- 3R-MoS2: r2SCAN+D3(BJ) volume per atom 17.8 A^3/atom [measured: volume 17.61 Å³/atom (diffraction)]
- cubic FrCs3At4 [Im-3m]: r2SCAN+D3(BJ)-ATM direction-averaged hole mass mh (harmonic mean) 0.839 m0, highest zone-center phonon frequency of the computed cell 58.87 cm⁻¹, ΔH_mix relative to FrAt (Pm-3m) and CsAt (Pm-3m) 0.653 meV per atom
- MnP-type NiSi [Pnma], under biaxial strain of +2% in the (100) plane, other dimensions fixed: PET-OMAD-S (machine-learned potential) lowest zone-centre optic mode frequency (negative when imaginary) 138.3 cm⁻¹
- AlN, -1.6% (11-20) biaxial strain: r2SCAN strain energy per atom 7.382 meV per atom, direction-averaged in-plane stress σip (positive for tension) -6.855 GPa
- CsKSe [P4/nmm]: HSE06 computed VBM–CBM gap 2.89 eV
- wurtzite MgSe: WC (remark: doubtful: it includes the strain energy of another functional's geometry) energy difference ΔE with respect to the zincblende phase -5.85 meV per atom
- delafossite CuAlO2 [R-3m]: HSE06+BSE (remark: doubtful: the reference from which the result counts may be unsound) binding energy of the first direct exciton 0.573 eV
- tetragonal Al2Se5 [I4/m], under uniaxial strain of +2% in the [100] direction: r2SCAN+D4 computed smallest valence-to-conduction band gap at the same k-point 2.045 eV
- orthorhombic Ga2AlNP2 [Imm2], under biaxial strain of -3% in the (001) plane, other dimensions fixed: r2SCAN mean nearest-neighbor separation 2.118 Å, minimum distance from N to its nearest neighbors 1.949 Å, longest center-to-vertex distance in the N coordination polyhedron 2.049 Å
- rhombohedral LaInS2 [R-3m]: optB88-vdW elastic Debye temperature θD 232.7 K
- trigonal In3Ga2AlSb6 [P3m1]: PBEsol arithmetic mean of the Voigt and Reuss shear moduli 23.76 GPa, VRH-averaged elastic modulus E 60.88 GPa, C11 80.91 GPa, C12 32.08 GPa, C13 23.59 GPa, C33 97.75 GPa
- monoclinic Zn6TeS4Se [Cm]: Stillinger-Weber (force field) volume per atom 21.9 A^3/atom
- rhombohedral PdPtF6 [R-3], under uniaxial strain of -1% in the [0001] direction: r2SCAN volume per atom 13.3 A^3/atom [measured: unstrained PdPtF6 (R-3): volume 13.11 Å³/atom (diffraction)]
- monoclinic PbB2Se2S2 [C2]: CAM-B3LYP computed VBM–CBM gap 5.46 eV
- In3GaSbAs3 [P3m1]: PBEsol (remark: without LO-TO splitting) top zone-centre optical mode 233 cm⁻¹
- tetragonal Ni5InP [P4/mmm]: PBEsol B0 194 GPa
- tetragonal GaB4As4Sb [I-4]: PBEsol C33 212.0 GPa, C44 112.1 GPa, highest zone-center phonon frequency of the computed cell 643.6 cm⁻¹, νH 0.180, Vickers hardness (empirical model) 14.08 GPa, longitudinal wave velocity of the polycrystalline aggregate 6.543 km/s
- NaBiS2 [R-3m]: HSE06 computed VBM–CBM gap 2.10 eV [measured: NaBiS2 (alloy, Fm-3m): band gap 1.4 eV (nanostructure, optical absorption)]
- trigonal Ti3C2 [P-3m1]: PBEsol resistivity ρ at 300 K 32.2 uOhm cm
- tetragonal NaAgGa2Te4 [I-4]: HSE06 computed VBM–CBM gap 1.62 eV
- TiNb2Sn [P42/mmc]: HSEsol DOS within ~0.2 eV of EF 0.796 states/eV per atom
- Nb5Al [Cmmm]: PBEsol+DMFT max. long-lived d moment (PM state) 0.137 μ_B, largest instantaneous d-shell magnetic moment 1.754 μ_B, quasiparticle mass enhancement 1/Z 1.110
- rhombohedral Ni2SnPbO6 [R3]: PBEsol (remark: doubtful: two programs disagree under PBEsol) ΔH_mix relative to NiSnO3 (R-3) and NiPbO3 (R-3) 65.57 meV per atom
- rhombohedral Sr2LaBiO6 [R-3]: PBEsol static εr 21.1